First-principles data

Ag4WO4 (I4/mmm), (001) surface, 4.8 Å film
functional: revTPSS
computed bandgap: 1.42 eV

rutile GeO2 (P42/mnm), (101) surface, 12.1 Å film
functional: DFT-PBE
E_vac − E_CBM: 5.37 eV

Te-I, (0001) surface, 8.0 Å thick film
functional: DFT-PBE
E_surf: 0.53 J m-2

HgCdAsI (No. 160), (11-20) surface, 6.9 Å thick film
functional: DFT-PBEsol
valence band maximum below the vacuum level: 5.44 eV

BiSbTe₃ (No. 12), 2D form, 2-layer-thick film
functional: PET-OMAD-S+D3(BJ) (machine-learned potential)
cleavage energy: 0.76 J m-2

FeCrAs (No. 129)
functional: MACE-MPA-0 (machine-learned potential)
remark: without LO-TO splitting
highest-frequency Γ mode without LO–TO splitting: 234 1/cm
observed: FeCrAs (P-62m): highest zone-centre phonon 318 cm⁻¹ (295 K, polarised infrared reflectance)

RuNiSi2 (P21)
functional: DFT-PBEsol
incompressibility: 232 GPa

PdPtSe₂S₂ (No. 7), 2D form, 1 monolayer
functional: DFT-PBEsol
computed lowest direct band-gap energy E_dir: 1.075 eV

MoSeTe (No. 6), 2D form, 2-layer-thick film
functional: DFT (LDA)
computed bandgap: 0.96 eV

Sn2GeSi21 (Cm)
functional: DFT-PBEsol
theoretical density: 2.946 g/cm^3
mean NN distance: 2.368 angstrom
a-axis length: 14.52 angstrom
b lattice parameter: 11.70 angstrom
c-axis length: 6.738 angstrom
angle β between the conventional lattice vectors a and c: 117.5 degrees

rock-salt TaC, chlorine substituting for carbon, site fraction 1/16
functional: DFT-PBE
a-axis length: 4.531 angstrom
average nearest-neighbor distance at the 6-coordinate dopant site: 2.532 angstrom
lattice volume change on a per-atom basis: 3.586 %

marcasite FeTe₂ (No. 58)
functional: DFT-PBEsol
density of states within about 0.4 eV of the Fermi energy: 0.335 states/eV per atom